DFT results

Formula & Symmetry & Method & Remark & Result & experimental value \\
\hline
BeAl2S4 & Fd-3m & DFT-PBE & - & magnetic moment 0.00 μ_B/atom & - \\
CoIBr & Cc & a study of an altermagnet's splitting in HSE06 (with r2SCAN's k-mesh correction) & from a coarse k-mesh & average altermagnetic spin splitting (HSE06) 0.087 eV & - \\
Zn$_3$NiO$_4$ & Pm$\bar{3}$m & r2SCAN+U & - & magnetic moment 0.00 μ_B/atom & - \\
Hg2SnSe4 & I-4 & GW (G0W0 from r2SCAN) & - & calculated E$_g$ 1.08 eV & - \\
Li$_2$C$_2$O$_4$ & P2$_1$/c & AFQMC on cohesion (against r2SCAN) & - & change in cohesive energy on going from DFT to auxiliary-field QMC -0.04 eV per atom & - \\
Mn$_4$NI$_5$ & I$\bar{4}$ & r2SCAN+U+rVV10 & - & calculated direct band gap 2.43 eV & - \\
ordered MnSb$_{0.25}$As$_{0.75}$ & P$\bar{6}$m2 & DFT-r2SCAN & - & max. atomic moment 3.79 μ_B; saturation magnetisation μ_0M_s 1.17 T; spin polarization ratio at the Fermi energy (absolute value) 7 %; energy advantage of parallel spin alignment over the best alternative arrangement 34 meV per magnetic atom & - \\
KHg$_2$ & P6/mmm & DFT-r2SCAN & - & mean atomic volume 31.0 Å³ per atom & KHg2 (Imma): volume 30.55 Å³/atom (diffraction) \\